DFT results

Formula & Space group & Case & measured & Functional & Remark & Volume [Å^3/atom] \\
\hline
CdZn3Hg2S5Se & Cm & - & - & r2SCAN+rVV10 & - & 22.6 \\
HgZn3S3Se & R3m & - & - & PET-OMat-S+D3(BJ) (machine-learned potential) & - & 21.7 \\
Rh-Cd-Sn compound Rh$_{2}$CdSn$_{3}$ & Fmmm, #69 & - & - & r2SCAN & - & 21.2 \\
InAl$_{2}$BN$_{4}$ & P$\bar{4}$2m, #111 & under an applied pressure of 5 GPa & - & PBEsol & - & 10.0 \\
ordered RbBa$_{0.5}$Sr$_{0.5}$I$_{3}$ & R3, #146 & - & - & PBEsol & - & 50.5 \\
strontium rhodium gallium nitride Sr$_{2}$RhGaN & P4/mmm, #123 & - & - & SevenNet-l3i5 (machine-learned potential) & - & 22.9 \\
cesium zinc thallium fluoride CsZnTlF$_{4}$ & I4mm, #107 & - & - & HSE06 & - & 18.9 \\
Mg-Sc-In compound Mg$_{2}$ScIn & P4/mmm, #123 & - & - & r2SCAN+SOC & - & 22.0 \\
Lu-Co compound LuCo$_{2}$ & I4$_{1}$/amd, #141 & - & LuCo2 (Fd-3m): volume 15.06 Å³/atom (diffraction) & MACE-MPA-0 (machine-learned potential) & - & 14.9 \\
Zr-Ta-Fe compound ZrTaFe$_{2}$ & P4/mmm, #123 & - & - & HISS & doubtful & 17.1 \\
Al$_{2}$SeSCl$_{2}$ & P$\bar{1}$, #2 & - & - & r2SCAN+D3(BJ)-ATM & - & 25.2 \\
ruthenium platinum oxide RuPtO$_{4}$ & Cmmm, #65 & -2.4% biaxial strain parallel to (001) & - & AM05 & - & 10.3 \\
SnGeSiO6 & P312 & -3% biaxial strain in the (0001) plane & - & r2SCAN & - & 9.3 \\
BeSnPAs & Cc, #9 & - & - & LAK & - & 21.7 \\
BaB$_{2}$PbO$_{6}$ & R$\bar{3}$, #148 & +2% biaxial strain parallel to (10$\bar{1}$0) & - & MACE-MPA-0 (machine-learned potential) & - & 14.6 \\
barium palladium phosphide BaPdP & P$\bar{6}$m2, #187 & - & - & r2SCAN+rVV10 & - & 24.1 \\
P$_{2}$OS$_{2}$ & Cmc2$_{1}$, #36 & - & - & optPBE-vdW & - & 21.1 \\
8H-ZnS & P63mc & -1.2% biaxial strain in the (10-10) plane & unstrained ZnS (8-layer polytype, P63mc): volume 19.71 Å³/atom (diffraction) & r2SCAN & - & 19.3 \\
Ba$_{2}$CN$_{2}$Br$_{2}$ & C2/m, #12 & - & - & r2SCAN & - & 26.8 \\
francium thallium niobium selenide FrTl$_{2}$NbSe$_{4}$ & I$\bar{4}$2m, #121 & - & - & PBEsol & - & 33.5 \\
ordered Sc$_{3}$SiTe$_{1.5}$Se$_{0.5}$ & C2, #5 & - & - & r2SCAN+SOC & - & 23.1 \\
ordered Ge$_{0.125}$Si$_{0.875}$ & Cm, #8 & -2.4% biaxial strain parallel to (001) & - & PBEsol+SOC & - & 19.7 \\
sodium cerium sulfide NaCeS$_{2}$ & R$\bar{3}$m, #166 & - & - & PET-OMat-S (machine-learned potential) & - & 25.0 \\
FeB-type hafnium monosilicide & - & +1% biaxial strain parallel to (100) & unstrained HfSi (Pnma): volume 16.97 Å³/atom (diffraction) & r2SCAN & - & 17.1 \\
InGaSbN & P4/nmm, #129 & - & - & PBEsol & - & 20.0 \\
B2AsN & P-4m2 & +1% biaxial strain in the (001) plane & - & HISS & - & 9.4 \\
hafnium tin oxide Hf$_{3}$SnO$_{8}$ & P2, #3 & - & - & r2SCAN & - & 12.2 \\
HgGeS & P3m1, #156 & +2.4% biaxial strain parallel to (0001) & - & LDA & doubtful: it relaxed to a cell whose proportions differ from the given one's by over 8% & 21.7 \\
BaAg3Pb & Fmm2 & - & - & PBEsol & - & 26.0 \\
Cu3Au-type Mn$_{3}$Ge & - & - & - & mBEEF & - & 12.2 \\
layered lithium niobite & - & - & volume 9.66 Å³/atom (diffraction) & optPBE-vdW & - & 9.7 \\
Ta-Ir compound Ta$_{3}$Ir$_{5}$ & Amm2, #38 & under an applied pressure of 3 GPa & - & PBEsol & - & 15.0 \\